Calculated properties

ordered ZnS0.2Te0.8 (R3m, No. 160) by vdW-DF-C09 → hole eff. mass (directional harmonic avg.) 0.212 mₑ
HfSi3O8 (P3m1, No. 156) by PBEsol → hole eff. mass (directional harmonic avg.) 1.623 mₑ
dihydrogen monoxide (P42nm, No. 102), uniaxial [001] strain of +3.6% by r2SCAN+D3(BJ) → hole eff. mass (directional harmonic avg.) 2.308 mₑ, total energy per atom referenced to zero strain 0.233 meV/atom, uniaxial tensile stress (negative in compression) 0.812 GPa
NaMgGaO3 (C2/c, No. 15) by PBEsol → hole eff. mass (directional harmonic avg.) 2.270 mₑ
ordered SrZr0.25Ti0.75O3 (Pmmm, No. 47), at 2 GPa by PBEsol → hole eff. mass (directional harmonic avg.) 1.249 mₑ
Y3AlN4 (Cm, No. 8) by PBEsol → hole eff. mass (directional harmonic avg.) 0.600 mₑ
ordered W0.25Mo0.75S2, two-dimensional crystal, uniaxial strain εxx = +4.5%, x ∥ shortest lattice vector by r2SCAN → hole eff. mass (directional harmonic avg.) 1.802 mₑ, total energy per atom referenced to zero strain 21.70 meV/atom, in-plane uniaxial stress (+ tensile, − compressive) 5.097 N/m
TiSi3O8 (Cmmm) by PBEsol → hole eff. mass (directional harmonic avg.) 1.505 mₑ
ordered BaZr0.5Ti0.5O3 (P4/mmm, No. 123), uniaxial [110] strain of +3% by optB88-vdW → hole eff. mass (directional harmonic avg.) 1.293 mₑ
Al4Te2SeS (P3m1), on the lattice of Ga4Te2SeS by PBE+D3(BJ) → hole eff. mass (directional harmonic avg.) 0.308 mₑ
rocksalt potassium fluoride, at 12 GPa by PBE (remark: doubtful) → hole eff. mass (directional harmonic avg.) 2.607 mₑ
Cu4In3AlO8 (C2/m), -1.5% biaxial strain in the (001) plane by PBEsol (remark: doubtful) → hole eff. mass (directional harmonic avg.) 3.048 mₑ
Cu2O (Pn-3m), +2.4% biaxial strain in the (001) plane by r2SCAN → hole eff. mass (directional harmonic avg.) 0.526 mₑ, total energy per atom referenced to zero strain 2.477 meV/atom, average in-plane stress (σxx + σyy)/2 (tensile > 0) 1.021 GPa [experiment: unstrained Cu2O (cuprite, Pn-3m): hole mass = 0.58 m_e]
SrTiO3 (Pm-3m), on the lattice of SrHfO3 by PBEsol (remark: doubtful) → hole eff. mass (directional harmonic avg.) 1.254 mₑ
cubic lanthanum aluminium oxide, uniaxial [110] strain of -1.5% by PBE+D4 (remark: doubtful) → hole eff. mass (directional harmonic avg.) 0.913 mₑ
ordered ScGa0.5Al0.5O3 (R3, No. 146) by PBE → hole eff. mass (directional harmonic avg.) 1.610 mₑ